Calculated properties

When A15 V3Sb is calculated with SevenNet-l3i5 (machine-learned potential), the volume is 15.0 Å3/atom. Experiment gives it a volume of 15.07 Å³/atom (diffraction). We ran revTPSS on ordered PtGe0.375Si0.625 in Pm (+2% uniaxial strain along [100]) and found that its DOS within ~0.4 eV of E_F is 0.275 states/eV per atom. We ran DFT-PBEsol on lutetium tantalate in Pnc2 and found that its Debye temperature from elastic wave velocities is 284.0 K. When ZrCo6Ge3Si3 in P-6m2 (+0.8% biaxial strain in the (0001) plane) is calculated with DFT-r2SCAN, the volume is 12.5 Å3/atom. We ran DFT-PBEsol on Cd6ZnS7 in Cm (+2.25% shear strain between [100] and [010]) and found that its theoretical band gap is 1.06 eV. We ran PET-OMAD-S (machine-learned potential) on ordered Mg0.5Zn0.5O in Pm (+2% biaxial strain in the (010) plane) and found that its ΔE vs. the undeformed cell is 5.346 meV atom⁻¹ and its mean in-plane stress (negative in compression) is 3.704 GPa. We ran PBE+D3(BJ) on WMoS2Se2 in P3m1 (+2% biaxial strain in the (0001) plane) and found that its volume is 19.1 Å3/atom. When RuWNiAl in F-43m (on the lattice of RuCoNiAl) is calculated with DFT-PBE, the net spin moment is 0.00 Bohr magnetons per atom. We ran PW91 on D022-ordered Ni3Cr (remark: not the ground state) and found that its DOS within ~0.2 eV of E_F is 0.934 states/eV per atom, its Fermi-surface average of v_F is 2.514 10⁵ m/s, its spin polarization around the Fermi energy is 36.90 % and its largest on-site spin moment is 1.276 μ_B. When Mn2PCl in Cm is calculated with DFT-PBEsol (remark: doubtful: it includes the strain energy of another functional's geometry), the formation energy per atom is -0.38 eV/atom. When CdZnIn4O8 in F-43m (+0.75% uniaxial strain along [001]) is calculated with DFT-r2SCAN (remark: doubtful), the directionally averaged hole effective mass (harmonic mean) is 2.696 m₀. When Mg6GaSb in P-6m2 (on the lattice of In6GaSb) is calculated with r2SCAN+SOC, the DOS within ~0.2 eV of E_F is 0.415 states/eV per atom. We ran WC on ordered Ge0.6Sn0.4Te in C2/m (remark: doubtful: the gap is so narrow that the bands may be crossed or inverted) and found that its theoretical direct gap E_g,dir is 0.106 eV. We ran DFT-PBEsol on SnSi2CGe2 in I-4m2 and found that its formation energy per atom is 0.40 eV/atom. We ran DFT-r2SCAN on europium monoxide in R3m (remark: not the ground state) and found that its largest on-site spin moment is 6.435 μ_B. Experimentally, EuO (rock salt, Fm-3m) has an ordered moment of 6.9 μB (for Eu). We ran rev-vdW-DF2 on a two-dimensional (2D) nanosheet of In2PCl2I and found that its electron affinity is 5.32 eV.